NpSe (Fm-3m) | HSE | cell volume per atom 24.5 Å^3/atom
Al8 Au1 Ga4 La2 Pt1 (No. 139) | HSE | cell volume per atom 19.2 Å^3/atom
Au2In (Pnma) | GGA-PBEsol | cell volume per atom 18.8 Å^3/atom
C6H16O14 (No. 2), external pressure of 0.5 GPa | PET-OMAD-S+D3(BJ) (machine-learned potential) | cell volume per atom 6.8 Å^3/atom; vs measured: C6H16O14 (P-1) at ambient pressure: volume = 7.50 Å³/atom (295 K, diffraction)
Y-Rh-Zn-In compound Y3Rh2ZnIn3 (No. 189) | GGA-PBEsol | cell volume per atom 20.8 Å^3/atom
Fe-W compound FeW3 (No. 225) | DFT-LDA | cell volume per atom 14.3 Å^3/atom
calcium iron antimonide CaFeSb2 (No. 129), external pressure of 3 GPa | GGA-PBEsol | cell volume per atom 21.5 Å^3/atom
barium calcium osmium oxide Ba2CaOsO6 (No. 87) | SCAN+rVV10 (remark: not the ground state) | cell volume per atom 14.5 Å^3/atom; vs measured: Ba2CaOsO6 (Fm-3m): volume = 14.60 Å³/atom (diffraction)
P8 Se11 Te1 (No. 1) | MACE-MPA-0+D3(BJ) (machine-learned potential) | cell volume per atom 25.4 Å^3/atom
Ca-Rh compound Ca8Rh (No. 225) | DFT-LDA | cell volume per atom 34.7 Å^3/atom
VZnCd2In3 (C2/m) | r²SCAN | cell volume per atom 21.0 Å^3/atom
FeCoO4 (Imm2) | MACE-MPA-0 (machine-learned potential) | cell volume per atom 9.9 Å^3/atom
Zr-Pd-Au-Ga compound Zr2PdAuGa2 (No. 156), P3m1 atomic arrangement with 25% mixed pairs | PET-OMAD-S (machine-learned potential) | cell volume per atom 17.3 Å^3/atom
Ru-Co-Ni-Al compound Ru2CoNiAl4 (No. 99) | HSE | cell volume per atom 12.4 Å^3/atom
niobium zirconium titanium nitride NbZr2TiN2 (No. 38) | GGA-PBEsol | cell volume per atom 14.2 Å^3/atom
N5 Si1 Zr4 (No. 166), external pressure of 2 GPa | GGA-PBEsol | cell volume per atom 11.0 Å^3/atom
As1 Ge2 Mg2 P3 (No. 5), P1 atomic arrangement with 67% mixed pairs | r²SCAN | cell volume per atom 22.7 Å^3/atom
Cd-In-Al compound Cd3In2Al (No. 65), biaxially strained by -1.2% in the (001) plane | GGA-PBEsol | cell volume per atom 22.2 Å^3/atom
sodium lithium zinc telluride NaLiZnTe2 (No. 156) | HSE | cell volume per atom 26.5 Å^3/atom
Sn-Pb-Bi compound Sn2PbBi2 (No. 139) | optB86b-vdW | cell volume per atom 31.6 Å^3/atom
O11 Sb4 Ta2 (No. 2), biaxially strained by -1.5% in the (001) plane | GGA-PBEsol | cell volume per atom 13.9 Å^3/atom
Cl1 H2 I3 Sc1 Y1 (No. 156) | r2SCAN+D3(BJ) | cell volume per atom 23.4 Å^3/atom
Y3CuSe6 (P-1), +3% uniaxial strain along [001] | r2SCAN+SOC | cell volume per atom 25.6 Å^3/atom
Mg-Ru-Cu compound Mg2RuCu (No. 123), biaxially strained by +3% in the (110) plane | HISS | cell volume per atom 15.4 Å^3/atom
Fe-Co-Pt compound Fe5Co2Pt (No. 160) | EAM (force field) | cell volume per atom 11.5 Å^3/atom
Pb8 S5 Se3 (No. 8), Cm atomic arrangement with 50% mixed pairs | PET-OMat-S (machine-learned potential) | cell volume per atom 28.2 Å^3/atom
S5 Se1 W2 Zr1 (No. 8) | r2SCAN+rVV10 | cell volume per atom 19.9 Å^3/atom
Ce3Ni2B2N3 (I4/mmm), +0.5% biaxial strain in the (001) plane | GGA-PBEsol | cell volume per atom 12.6 Å^3/atom; vs measured: unstrained Ce3Ni2B2N3 (I4/mmm): volume = 13.01 Å³/atom (diffraction)
tricesium hexafluoroaluminate (No. 225) | PET-MAD-S 1.6 (machine-learned potential) | cell volume per atom 19.8 Å^3/atom; vs measured: volume = 20.26 Å³/atom (diffraction)
Ni-Cu compound NiCu6 (No. 12) | HSE12 | cell volume per atom 11.7 Å^3/atom
tantalum gallium carbide Ta3GaC2 (No. 194) | GGA-PBEsol | cell volume per atom 13.0 Å^3/atom
Pt-In-Sn compound Pt4In3Sn (No. 139) | HSE | cell volume per atom 17.8 Å^3/atom